Computed values

PbHgSr (#194) was studied in r²SCAN, where its average volume per atom equals 32 Å^3/atom.
Al4ScY (#216) was studied in GGA-PBEsol, where its average volume per atom equals 19 Å^3/atom.
Within GGA-PBEsol, Li2SiS3 (#9) is found to have an average volume per atom of 19 Å^3/atom.
FeF2 (#70) was studied in r2SCAN+U, where its average volume per atom equals 14 Å^3/atom. When FeF2 (P42/mnm) is measured, the volume is 12.16 Å³/atom (diffraction).
Within r²SCAN, Pb2KCsF6 (#121) is found to have an average volume per atom of 21 Å^3/atom.
MgNaN (#113) was studied in r²SCAN, where its average volume per atom equals 14 Å^3/atom.
Within r2SCAN+rVV10, Li13Sb3Te2 (#12) is found to have an average volume per atom of 19 Å^3/atom.
Within GGA-PBE, Cu2Y3Ge3 (#189) is found to have an average volume per atom of 21 Å^3/atom.
Within r²SCAN, Pt3Zr5 (#193) is found to have an average volume per atom of 20 Å^3/atom.
WC-type RuB was studied in r²SCAN, where its average volume per atom equals 10 Å^3/atom.
TiPa2O6 (#15) was studied in r²SCAN, where its average volume per atom equals 13 Å^3/atom.
K3Au3Bi2 (R-3m) was studied in r2SCAN+rVV10, where its average volume per atom equals 30 Å^3/atom.
InCsTe2 (#140) was studied in r²SCAN, where its average volume per atom equals 41 Å^3/atom. In experiments on InCsTe2 (C2/c), the volume is 42.56 Å³/atom (293 K, diffraction).
Mo2Fe3O10 (#2) was studied in r2SCAN+U, where its average volume per atom equals 14 Å^3/atom.
tetragonal AgCsCl2 was studied in GGA-PBEsol, where its average volume per atom equals 30 Å^3/atom. When AgCsCl2 (Cmcm) is measured, the volume is 29.84 Å³/atom (diffraction).
P3O2F11 (P1) was studied in r2SCAN+D4, where its average volume per atom equals 14 Å^3/atom.